First-principles data

LaAgO2 in R-3m, no. 166
functional: HSE06
min[E_CB2(k) − E_CB1(k)] for k near the CBM (HSE06, up to 5 eV): 2.09 eV

NaAc3CdO6 in R3m, no. 160
functional: HSE06
calculated VBM–CBM gap: 2.69 eV

Cs2TeO4 (210) in Pnma, no. 62
functional: r2SCAN+rVV10
specific surface energy: 0.34 J m-2

WAlGe (2-1-11) in P3_212, no. 153
functional: r2SCAN
specific surface energy: 1.86 J m-2

Li13Nb16O32 in P-3m1
functional: r2SCAN
bulk elastic modulus: 123 GPa

Mn2AgAl in P4/mmm, no. 123
functional: r2SCAN
shear elastic modulus: 60 GPa
modulus of elasticity in tension: 148 GPa

CuCdZnTe3 in P-3m1, no. 164
functional: r2SCAN+rVV10, harmonic
lowest Γ-point optical phonon frequency (r2SCAN, negative if imaginary): -27 cm^-1
r2SCAN frequency of the highest-lying Γ phonon before the LO-TO correction: 183 cm^-1
ω_min at cell-doubling q-points (r2SCAN, negative if imaginary): -27 cm^-1
largest imaginary phonon frequency (r2SCAN, given as negative, 0 if none): -27 cm^-1
upper limit of the r2SCAN phonon spectrum: 190 cm^-1

Zn3B2N4 in R-3m, no. 166
functional: HSE06
total magnetic moment per atom: 0.00 Bohr magnetons per atom

La3Cu4Si4 in Immm, no. 71
functional: r2SCAN
shear elastic modulus: 47 GPa
modulus of elasticity in tension: 117 GPa

CaCo3Ti4O12 in Im-3, no. 204
functional: r2SCAN+U
bulk elastic modulus: 221 GPa

CdSnS2 in R-3m, no. 166
functional: r2SCAN+rVV10
density ρ: 5.53 g/cc
E_compound − E_competing phases: 85 meV atom⁻¹
cohesive energy of the solid: 3.31 eV per atom

Ba3AgTeO6F in P2_1/m, no. 11
functional: r2SCAN
density ρ: 6.34 g/cc
E_compound − E_competing phases: 31 meV atom⁻¹
cohesive energy of the solid: 4.74 eV per atom

calcite LuBO3 in R-3c
functional: r2SCAN
shear elastic modulus: 71 GPa
modulus of elasticity in tension: 184 GPa

Fe5Al6 (114) in Immm, no. 71
functional: r2SCAN
specific surface energy: 1.90 J m-2

DyCu31O48 in R3, no. 146
functional: r2SCAN+U
density ρ: 6.30 g/cc
E_compound − E_competing phases: 185 meV atom⁻¹

Sr10La2Cu3O6N6 in Immm, no. 71
functional: r2SCAN
bulk elastic modulus: 90 GPa

ScZr2TlC2S2 in R3m, no. 160
functional: r2SCAN
heat of formation: -1.14 eV per atom

Zr3Ta8C7 in P-3m1, no. 164
functional: r2SCAN
shear elastic modulus: 159 GPa
modulus of elasticity in tension: 396 GPa

AlHf2TaN4 in P6_3mc, no. 186
functional: r2SCAN
shear elastic modulus: 143 GPa
modulus of elasticity in tension: 360 GPa

Ba2BeSiO2N2 in Cmc21
functional: r2SCAN+rVV10
total magnetic moment per atom: 0.00 Bohr magnetons per atom

Sn(PO4)F in C2/c, no. 15
functional: r2SCAN
density ρ: 4.21 g/cc
E_compound − E_competing phases: -6 meV atom⁻¹
cohesive energy of the solid: 4.99 eV per atom

Ti11IrO24 in C2, no. 5
functional: r2SCAN+U
shear elastic modulus: 63 GPa
modulus of elasticity in tension: 171 GPa

MoTe2 in P21/m
functional: r2SCAN+D4
bulk elastic modulus: 36 GPa
experiment: bulk modulus 24 GPa (1T' monoclinic, high-pressure XRD equation of state)

CoPt3 in Pm-3m
functional: r2SCAN
mean surface energy of the equilibrium morphology: 1.84 J m-2
flatness of the minimum-surface-energy crystal shape: 1
elongation of the Wulff polyhedron: 1
Wulff shape sphericity Ψ: 0.92
formation energy at a particle size of 5 nm: 0.083 eV per atom

Cs2CrO4 in Pnma, no. 62
functional: r2SCAN+U
calculated VBM–CBM gap: 3.49 eV

Hf4In3C2 in P3m1, (0001) surface
functional: the study of adsorption in HSE06+D4 (starting from r2SCAN's structures)
ΔE_ads of H (HSE06-D4): -1.11 eV

CsBaCa2SnSb in P4/nmm
functional: r2SCAN+rVV10
heat of formation: -0.92 eV per atom

Cs2Nb5O8 (001) in P4/mmm, no. 123
functional: r2SCAN
electron work function: 1.69 eV

NiAu3 in P4/mmm, no. 123
functional: r2SCAN
shear elastic modulus: 33 GPa
modulus of elasticity in tension: 93 GPa

Y2RuSi (001) in Amm2, no. 38
functional: r2SCAN
specific surface energy: 0.99 J m-2

BaRh6SiAs3 in P-6m2
functional: r2SCAN
heat of formation: -0.72 eV per atom

KTi2Ta4Bi2 in I4/mmm
functional: r2SCAN
total magnetic moment per atom: 0.00 Bohr magnetons per atom